WZ indium phosphide, Be incorporated on the In sublattice / the study of a defect (r²SCAN, against HSE06's band edges) / E_f(defect) at EF = (EV + EC)/2 for the most favorable chemical potentials 0.61 eV
ordered CuAlSe1.5S0.5 in C2, no. 5, gap: own, wavelength: 589, thickness: 500 / r²SCAN with independent particles and B3LYP's gap, at long wavelengths / long-wavelength refractive index (IPA) 2.40 / Δn(ω→0) in the IPA 0.033
Bi7O28Si8Y in C2, no. 5 / r²SCANh / theoretical Eg (with SOC) 3.25 eV / calculated density 6.15 g/cm3 / energy above the convex hull of competing phases 49 meV/atom
InKSe2 in I-42d, no. 122 / DFT-HSE06 / theoretical Eg 2.3 eV; vs experiment: InKSe2 (C2/c): band gap 2.71 eV (film, UV/visible spectroscopy)